DFT results

1. ZnBe2Se3 in Cc, at 300 K: DFT (r2SCAN) Λ<sub>median</sub> of heat-carrying phonons 200 nm, v<sub>median</sub> of heat-carrying phonons 2.8 km s⁻¹, median τ of heat-carrying phonons 69 ps
2. rhombohedral potassium bromate in R3m, #160: hybrid DFT (HSE06) high-frequency dielectric constant ε<sub>∞</sub> 2.65, real part of the refractive index 1.63, birefringence 0.132, reflectivity below the band gap 0.057, electronic polarizability 7.18 Å³ per formula unit [measured: refractive index 1.678 (powder, at 589 nm, in the basal plane, grain immersion)]